Computed values

We ran DFT (r2SCAN) on tetragonal SnSrO3 (at 6 GPa) and found that its average volume per atom is 12.9 Å³/atom. As measured, SnSrO3 (Pnma) at ambient pressure has a volume of 13.07 Å³/atom (diffraction). When cubic SnTe (+0.5% uniaxial strain along [111]) is calculated with DFT (r2SCAN), the average volume per atom is 32.5 Å³/atom. In the lab, unstrained SnTe (Fm-3m) shows a volume of 31.55 Å³/atom (diffraction). When tetragonal ZrCaLi2As4 (P4mm) (-0.75% biaxial strain in the (110) plane) is calculated with optB88-vdW, the average volume per atom is 19.3 Å³/atom. When tetragonal Au5V4Nb (P4/mmm) is calculated with PET-OMat-S (machine-learned potential), the average volume per atom is 16.2 Å³/atom. We ran hybrid DFT (HSE06) on tetragonal GaCuMg2Se4 (I-4) (at 4 GPa) and found that its average volume per atom is 22.7 Å³/atom. When IrPt2PdSi4 (Pm) (+1% biaxial strain in the (010) plane) is calculated with DFT (LDA), the average volume per atom is 14.5 Å³/atom. We ran DFT (r2SCAN) on rhombohedral SnInPd (R3m) and found that its average volume per atom is 21.7 Å³/atom. When Ag2CuAl (P4/mmm) is calculated with SCAN+rVV10, the average volume per atom is 14.8 Å³/atom. We ran Stillinger-Weber (force field) on triclinic ordered Zn0.8Hg0.2Se0.2Te0.8 (P1) (+0.8% biaxial strain in the (001) plane) and found that its average volume per atom is 28.4 Å³/atom. When rhodplumsite (Pb2Rh3S2) (-1.6% biaxial strain in the (0001) plane) is calculated with DFT (r2SCAN), the average volume per atom is 18.7 Å³/atom. When rhombohedral V2Ta5 (R-3m) is calculated with DFT (r2SCAN), the average volume per atom is 16.8 Å³/atom. When cubic GaCoRhTi (F-43m) is calculated with DFT (r2SCAN) (remark: not the ground state), the average volume per atom is 13.3 Å³/atom. We ran DFT-PBEsol on monoclinic SnSrBaS4 (P21/m) and found that its average volume per atom is 27.5 Å³/atom. We ran DFT (r2SCAN) on orthorhombic ordered Hf0.75Ti0.25O2 (Pmmm) and found that its average volume per atom is 10.3 Å³/atom. We ran hybrid DFT (HSE06) on trigonal Cd3Au4Hf2 (P-3m1) and found that its average volume per atom is 19.2 Å³/atom. When tetragonal MoGe2 (+2.4% biaxial strain in the (100) plane) is calculated with SG4, the average volume per atom is 15.3 Å³/atom. As measured, unstrained MoGe2 (Pnma) has a volume of 15.65 Å³/atom (diffraction). We ran r2SCAN+D3(BJ) on triclinic C6H9N5Pd (P-1) and found that its average volume per atom is 9.6 Å³/atom. Experiment gives it a volume of 10.02 Å³/atom (150 K, diffraction). We ran DFT-PBEsol on triclinic ZnCu2GeS4 (P1) and found that its average volume per atom is 18.2 Å³/atom. We ran r2SCAN+D4 on tetragonal KrF2 (P42/mnm) (at 4 GPa) and found that its average volume per atom is 16.9 Å³/atom. When monoclinic Bi3As5Te6 (Pm) (+1% biaxial strain in the (001) plane) is calculated with MACE-MPA-0+D3(BJ) (machine-learned potential), the average volume per atom is 28.6 Å³/atom. When trigonal Cu3YP2 (P-3m1) is calculated with rev-vdW-DF2, the average volume per atom is 14.9 Å³/atom. When tetragonal InAuNi2 (P4/mmm) (+1.5% biaxial strain in the (100) plane) is calculated with MACE-MPA-0 (machine-learned potential), the average volume per atom is 15.1 Å³/atom. When orthorhombic CoHfGe (Pnma) (-2.4% biaxial strain in the (001) plane) is calculated with DFT (r2SCAN), the average volume per atom is 14.5 Å³/atom. We ran PET-OMat-S (machine-learned potential) on orthorhombic ordered Ba0.5Sr0.5MgIn3 (C222) (-4.5% biaxial strain in the (001) plane) and found that its average volume per atom is 28.2 Å³/atom.